[revPBE] chalcopyrite ZnGeAs2 in I-42d: bulk modulus = 55 GPa
[MS2] hcp Ho in P63/mmc: bulk modulus = 44 GPa; vs experimental value: bulk modulus 40 GPa
[r2SCAN] A15 V3Ge in Pm-3n: bulk modulus = 197 GPa; vs experimental value: bulk modulus 170 GPa (300 K)
[r2SCAN+rVV10, Reuss's bound at 300 K] NaCl-type NaI: bulk modulus = 16 GPa; vs experimental value: bulk modulus 15.1 GPa (piston volume)
[vdW-DF2, Reuss's bound, as under hydrostatic pressure] szomolnokite (FeSO4·H2O) in C2/c: bulk modulus = 45 GPa; vs experimental value: bulk modulus 45 GPa (high-pressure diffraction)
[r2SCAN+D3] cubic Sc2O3 in Ia-3: bulk modulus = 186 GPa; vs experimental value: bulk modulus 189 GPa (powder, equation of state)
[vdW-DF3-opt2, Reuss's bound, as under hydrostatic pressure] alpha-As2Te3 in C2/m: bulk modulus = 30 GPa; vs experimental value: bulk modulus 24 GPa (powder, high-pressure X-ray diffraction)
[PBEsol, Reuss's bound at 300 K, on the crystal relaxed again in that] YGG (Y3Ga5O12): bulk modulus = 162 GPa; vs experimental value: bulk modulus 175 GPa (garnet, single crystal, from measured elastic constants, Brillouin scattering)
[PET-OMat, Reuss's bound at 300 K, on a structure that the potential relaxed and DFT didn't] diopside (CaMgSi2O6) in C2/c: bulk modulus = 85 GPa; vs experimental value: bulk modulus 114.6 GPa (Brillouin scattering)
[rev-vdW-DF2] Ni2Si (nickel silicide) in Pnma: bulk modulus = 197 GPa; vs experimental value: bulk modulus 147 GPa (Pbnm, third-order Birch-Murnaghan fit to 75 GPa, X-ray diffraction)
[HSEsol] CuAs2O4 in P4_2/mbc: bulk modulus = 34 GPa
[rev-vdW-DF2] intermetallic NbRh3 in Pm-3m: bulk modulus = 266 GPa
[PBE0] FeOCl in Pmmn: bulk modulus = 22 GPa; vs experimental value: bulk modulus 45 GPa (FeOCl type, 6 K, XRD equation of state)
[vdW-DF-cx] cubic BaTiO3: bulk modulus = 178 GPa; vs experimental value: bulk modulus 200 GPa (cubic perovskite)
[r2SCAN+D4] Al: bulk modulus = 97 GPa; vs experimental value: bulk modulus 70 GPa (approximate)
[r2SCAN+rVV10] BaSO4 in Pnma: bulk modulus = 63 GPa; vs experimental value: bulk modulus 55 GPa (barite, 298 K, adiabatic, Voigt-Reuss-Hill average)
[r2SCAN+rVV10, Reuss's bound, as under hydrostatic pressure] spherocobaltite (CoCO3): bulk modulus = 136 GPa; vs experimental value: bulk modulus 125 GPa (calcite structure, powder, 300 K, high-pressure energy-dispersive XRD)
[PBEsol, Reuss's bound at 300 K, on the crystal relaxed again in that] monticellite (CaMgSiO4): bulk modulus = 100 GPa; vs experimental value: bulk modulus 113 GPa (olivine, single crystal, 300 K, isothermal, K' fixed at 4, natural sample with minor Fe, high-pressure X-ray diffraction)
[BEEF-vdW] 2H-SnS2: bulk modulus = 25 GPa; vs experimental value: bulk modulus 27.9 GPa
[HSE06] rock-salt SmTe in Fm-3m, 4f electrons in the valence: bulk modulus = 34 GPa; vs experimental value: bulk modulus 40 GPa
[RPBE] Ti3AlC2 in P63/mmc: bulk modulus = 151 GPa; vs experimental value: bulk modulus 165 GPa (295 K)
[LDA] B2 RuAl in Pm-3m: bulk modulus = 234 GPa; vs experimental value: bulk modulus 208 GPa (polycrystal, experimental column of Table 8)
[LAK, Reuss's bound, as under hydrostatic pressure] rhombohedral Bi2Se3 in R-3m: bulk modulus = 24 GPa; vs experimental value: bulk modulus 53 GPa (rhombohedral tetradymite, 300 K, high-pressure powder XRD)
[PBE0] α-NbO2 in I41/a: bulk modulus = 243 GPa; vs experimental value: bulk modulus 236 GPa (distorted rutile (alpha), single crystal, ultrasonic measurements)
[optB88-vdW] gupeiite (Fe3Si): bulk modulus = 220 GPa
[revPBE+D3] CoP3 in Im-3: bulk modulus = 170 GPa; vs experimental value: bulk modulus 152 GPa (skutterudite)
[vdW-DF-cx, Reuss's bound, as under hydrostatic pressure] KCN in Pmmn: bulk modulus = 15 GPa; vs experimental value: KCN (cubic, Fm-3m): bulk modulus 14.3 GPa (single crystal, 298 K, derived from single-crystal elastic constants)
[r2SCAN] PdH (palladium hydride) in Fm-3m: bulk modulus = 187 GPa; vs experimental value: bulk modulus 187 GPa (polycrystal, X-ray diffraction in a diamond anvil cell)
[AFQMC, under hydrostatic pressure] rock-salt RbF in Fm-3m, geometry optimized with r2SCAN (remark: in a supercell of 8 atoms, carried to the infinite crystal by the RPA): bulk modulus = 27 GPa; vs experimental value: bulk modulus 27.33 GPa (rock salt, single crystal, from stiffness constants)
[vdW-DF3-opt2, Reuss's bound, as under hydrostatic pressure] intermetallic CsTi3Bi5 in P6/mmm: bulk modulus = 23 GPa
[rVV10] AlTi4N3 MAX phase: bulk modulus = 196 GPa; vs experimental value: bulk modulus 185 GPa (sound velocities)
[AM05] SrGeO3 in Pm-3m: bulk modulus = 175 GPa; vs experimental value: bulk modulus 194 GPa (powder X-ray diffraction in a diamond anvil cell)